* rhombohedral Y3Sc4N7 (R-3m, No. 166), Zr_Y (site 1 of 2), 1-in-9 replacement: DFT-HSE06 computed widest gap in the density of states around EF 0.814 eV, computed HOMO-LUMO gap 0.000 eV
* triclinic MgPb2SnS4 (P-1, No. 2), Mg_i⁰, supercell size: 32 atoms: DFT-HSE06 computed widest gap in the density of states around EF 1.029 eV, computed HOMO-LUMO gap 0.000 eV
* cubic BaLa2O4 (Fd-3m, No. 227), Y_La, 1-in-8 replacement: DFT-HSE06 computed widest gap in the density of states around EF 4.841 eV, computed HOMO-LUMO gap 4.841 eV
* rhombohedral ZrSHCl (R3m, No. 160), Va_Cl⁰, supercell size: 28 atoms: HLE17 computed widest gap in the density of states around EF 0.885 eV, computed HOMO-LUMO gap 0.776 eV
* beta-lithium phosphate: DD-r2SCANH computed widest gap in the density of states around EF 10.48 eV, computed HOMO-LUMO gap 10.48 eV [lab value: Li3PO4 (Pnma): optical gap 8.37 eV (single crystal, 78 K, optical absorption edge at K = 100 cm-1)]
* tetragonal MgAc2O4 (I4/mmm, No. 139): PBE0-1/3 computed widest gap in the density of states around EF 5.287 eV, computed HOMO-LUMO gap 5.287 eV
* tetragonal Ag6SiSO8 (I41/amd, No. 141), Zr_Ag (5-fold site), 1-in-12 replacement: DFT-PBEsol computed widest gap in the density of states around EF 0.574 eV, computed HOMO-LUMO gap 0.000 eV
* beta-yttrium disilicate: evGW0@r2SCAN computed widest gap in the density of states around EF 7.268 eV, computed HOMO-LUMO gap 7.268 eV